r2SCAN predicts that cubic magnesium polonide (F$\bar{4}$3m) has a volume of 37 Å³ per atom.

PET-OMAD-S (machine-learned potential) predicts that ScZrP2 (R-3m) has a shear modulus (Hill average) of 65.02 GPa, a Young's modulus (Hill average) of 165.2 GPa, an elastic constant C11 of 203.7 GPa, an elastic constant C12 of 64.35 GPa, an elastic constant C13 of 92.96 GPa and an elastic constant C33 of 172.7 GPa.

HSE06 predicts that Zr4AuGaN2 (P-6m2) has a lowest optical phonon at the zone centre (negative if imaginary) of 66.24 cm⁻¹.

LDA predicts that Na2InGaS4 (I-42m) has a bulk modulus of 46 GPa.

HSE06 gives AgGa2Ge (P4/mmm) a volume of 18 Å³ per atom.

LDA predicts that orthorhombic Zn$_{4}$SSe$_{2}$Te (Pmm2) (+1.2% [100]/[010] shear strain) has a computed band gap of 1.1 eV.

HSE12s gives tetragonal Ni$_{2}$AuCd (P4/mmm) a density of states within about 0.2 eV of the Fermi level of 0.300 states/eV per atom and a mean Fermi velocity of 6.436 10⁵ m/s.

r2SCAN gives hexagonal TiCoSi (P$\bar{6}$2m) (remark: doubtful) a resistivity from phonons at 300 K (in the basal plane) of 162.2 μΩ cm, a resistivity from phonons at 300 K (along c) of 52.42 μΩ cm, an electron-phonon coupling constant λ of 0.394 and an electrons' mean free path at 300 K of 2.195 nm.

rVV10 predicts that trigonal Hf$_{2}$NbS$_{3}$Te$_{3}$ (P3m1) has a formation energy of -1.0 eV per atom.

rev-vdW-DF2 predicts that tetragonal Na$_{2}$CdSiSe$_{4}$ (I$\bar{4}$) has a formation energy of -0.7 eV per atom.

SevenNet-l3i5 (machine-learned potential) predicts that tetragonal Sn$_{4}$SSe$_{2}$Te (P4/mmm) has a volume of 28 Å³ per atom.

In experiments on Si0.75Ge0.25 (diamond-type random alloy, Fd-3m), the highest zone-centre phonon is 502 cm⁻¹ (film, 300 K, Raman scattering). PBEsol predicts that GeSi3 (I-42d) (remark: without LO-TO splitting) has a highest zone-center phonon of 492 cm⁻¹.

HSE06 predicts that tetragonal Hf$_{4}$PtPd (P4/mmm) (+1.2% uniaxial deformation along [001]) has a volume of 20 Å³ per atom.

HSE06 predicts that L12 TiRh$_{3}$ has a density of states within about 0.2 eV of the Fermi level of 0.595 states/eV per atom and a mean Fermi velocity of 5.543 10⁵ m/s.

r2SCAN predicts that tetragonal Cs$_{2}$SrCdBi$_{2}$ (P$\bar{4}$m2) has a volume of 44 Å³ per atom.

WC predicts that tetragonal CuIn$_{2}$PSe$_{2}$ (I$\bar{4}$m2) has a formation energy of -0.3 eV per atom.

N12 predicts that tetragonal Ba$_{2}$IrZnN (P4/mmm) (+2% uniaxial deformation along [110]) has a density of states within about 0.2 eV of the Fermi level of 0.475 states/eV per atom, an energy relative to the unstrained cell of 0.522 meV/atom and a uniaxial stress, positive in tension of 0.395 GPa.

Experiment gives CdSiAs2 (I-42d) a band gap of 1.6 eV (chalcopyrite, 298 K). SCAN+rVV10 gives chalcopyrite CdSiAs2 (I-42d) a computed band gap of 1.1 eV.

r2SCAN gives rhombohedral In$_{5}$Al$_{2}$As$_{7}$ (R3m) a density of 5.100 g/cm³, a mean distance to the nearest neighbour of 2.558 Å, a lattice constant a of 4.230 Å, a lattice constant c of 72.65 Å and a mean distance from the As site to its 4 nearest neighbours of 2.593 Å.

LAK predicts that tetragonal WPtRu (P4/nmm) (in the unit cell of WPtCu) has a density of states within about 0.2 eV of the Fermi level of 0.719 states/eV per atom.

PET-OMAD-S+D3(BJ) (machine-learned potential) predicts that rhombohedral LiBeP (R$\bar{3}$m) has a bulk modulus of 75 GPa.

PET-OMAD-S (machine-learned potential) predicts that monoclinic ordered In$_{0.5}$Al$_{0.5}$S (Cc) has a volume of 23 Å³ per atom.

LAK predicts that trigonal BaMg$_{2}$N$_{2}$ (P$\bar{3}$m1) has a volume of 16 Å³ per atom.

Measurements on NaBiW2O8 (alloy, I41/a) find a band gap of 3.6 eV (10 K, optical transmission). DD-r2SCANH+SOC predicts that scheelite-type sodium bismuth tungstate (I$\bar{4}$) has a computed smallest direct gap of 4.829 eV.